## ordered LiMg₀.₅Cd₀.₅As (#115)
PBEsol results
hole mass (harmonic mean over directions): 0.164 m_e
shear modulus (Hill average): 34.78 GPa
Young's modulus (Hill average): 84.95 GPa
elastic constant C11: 99.71 GPa
elastic constant C12: 24.04 GPa

## Mg3 S1 Se1 Te1 (#44)
PBEsol results
volume: 27 Å³/atom

## Al1 C1 W2 (#8)
r2SCAN results
density of states within about 0.4 eV of the Fermi level: 0.589 states/eV per atom
highest zone-centre vibration of the computed cell: 713.8 cm⁻¹

## LaCrSi2 (Cmcm)
PBEsol results
remark: not the ground state
volume: 18 Å³/atom

## BaSb2B2O7 (R32)
r2SCAN results
energy of formation: -2.3 eV/atom

## Co2 In3 Nb3 (#189)
PBEsol results
net moment: 0.2 μB/atom

## red copper oxide (#224)
PET-MAD-S 1.6 (machine-learned potential) results
remark: without LO-TO splitting
top optical phonon: 661 cm-1
experiment: highest zone-centre phonon 79 meV (Γ4- (Γ15-) mode)

## Ir1 Mo6 Pt1 (#200)
PBEsol+DMFT results
largest lasting moment of a d shell in the paramagnet: 0.158 μB
largest instantaneous moment of a d shell: 1.776 μB
mass enhancement of the quasiparticles: 1.121

## Cu2 Ge1 Hg1 S1 Se1 Te2 (#8)
LDA results
remark: doubtful: it includes the strain energy of another functional's geometry
energy of mixing from Cu2HgGeS3Se and Cu2HgGeTe3Se in the Cm structure: 26.16 meV/atom

## ordered Mg₀.₇₅Zn₀.₂₅S (#65)
HSEsol results
theoretical band gap: 2.2 eV

## Ti2GaP (Cmcm)
r2SCAN results
remark: without LO-TO splitting
top optical phonon: 432 cm-1

## Ca1 Cu2 Sn2 (#12)
PET-MAD-S 1.6 (machine-learned potential) results
shear modulus (Hill average): 28.40 GPa
Young's modulus (Hill average): 74.42 GPa
Poisson's ratio (Hill average): 0.310
longitudinal speed of sound in a polycrystal: 4.028 km/s
transverse speed of sound in a polycrystal: 2.113 km/s
elastic Debye temperature: 254.5 K

## Sr2La2Ag2SeS5 (Cm)
r2SCAN results
mean electron mass: 0.49 m_e

## Ga1 Si1 Ti1 (#63), pressure: 3 GPa
LDA results
density of states within about 0.2 eV of the Fermi level: 0.493 states/eV per atom

## ordered In₀.₅Al₀.₅P₀.₂₅As₀.₇₅ (#156), +2.4% biaxial strain parallel to (101̄0)
PET-MAD-S 1.6 (machine-learned potential) results
energy relative to the unstrained cell: 11.60 meV/atom
mean in-plane stress, positive in tension: 2.993 GPa

## LiNbO3-type zinc metagermanate
MACE-MPA-0 (machine-learned potential) results
volume: 10 Å³/atom

## Al1 B1 N2 (#156), pressure: 4 GPa
PBEsol0 results
theoretical band gap: 6.2 eV

## Ir2 O8 Ru1 V1 (#71)
PBEsol results
net moment: 0.0 μB/atom

## Ca1 I1 N1 Sr1 (#186)
r2SCAN results
volume: 25 Å³/atom

## Cu2HgBr2I2 (P1)
WC results
lowest optical phonon at the zone centre (negative if imaginary): 30.42 cm⁻¹

## NaAlI4 (I-4)
PBEsol results
remark: doubtful
hole mass (harmonic mean over directions): 2.210 m_e

## palladium(II) selenite (#11), -0.8% biaxial strain parallel to (001)
rVV10 results
theoretical band gap: 1.0 eV
experiment: PdSeO3 (P21/m): optical gap 2.71 eV (nanostructure, 2 layers, UV-vis absorption)

## Cl4 Cs2 I2 Te1 (#87)
SevenNet-0+D3(BJ) (machine-learned potential) results
remark: doubtful: it relaxed to a cell whose proportions differ from the given one's by over 8%
elastic constant C44: 0.36 GPa
Poisson's ratio (Hill average): 0.439
longitudinal speed of sound in a polycrystal: 1.819 km/s
transverse speed of sound in a polycrystal: 0.600 km/s
elastic Debye temperature: 61.20 K

## ordered Ge₀.₂₅Si₀.₇₅ (#59), -1.5% biaxial strain parallel to (001)
r2SCAN results
lattice constant a: 3.826 Å
lattice constant b: 7.654 Å
lattice constant c: 5.544 Å
density: 3.210 g/cm³
mean distance to the nearest neighbour: 2.347 Å
shortest distance from Ge to its first shell of neighbours: 2.379 Å

## Ge2 La1 O8 Ta1 (#82)
LDA results
remark: doubtful: it includes the strain energy of another functional's geometry
energy of formation: -2.7 eV/atom

## Rh1 Y1 Zr2 (#99)
LDA results
volume: 21 Å³/atom

## cadmium carbodiimide (#122), +1.5% biaxial strain parallel to (100)
PET-OMAD-S+D3(BJ) (machine-learned potential) results
volume: 16 Å³/atom
experiment: unstrained CdCN2 (R-3m): volume 13.10 Å³/atom (diffraction)

## ordered Si₀.₅Ge₀.₅ (#187)
r2SCAN results
volume: 21 Å³/atom

## Ti2Pt2NiCuAl2 (P-4m2), at 10 GPa
r2SCAN results
density of states within about 0.2 eV of the Fermi level: 0.570 states/eV per atom

## Au1 Cu1 Ni2 (#65)
PBEsol results
resistivity times mean free path, ρλ (mean over directions): 7.378 10⁻¹⁶ Ω m²
Poisson's ratio (Hill average): 0.344
longitudinal speed of sound in a polycrystal: 4.766 km/s
transverse speed of sound in a polycrystal: 2.326 km/s
elastic Debye temperature: 336.4 K

## PtCu2 (Fm-3m), on the lattice of PtAl2
TM results
density of states within about 0.2 eV of the Fermi level: 0.449 states/eV per atom
mean Fermi velocity: 3.368 10⁵ m/s

## Ti6CN5 (R32)
PBEsol results
net moment: 0.1 μB/atom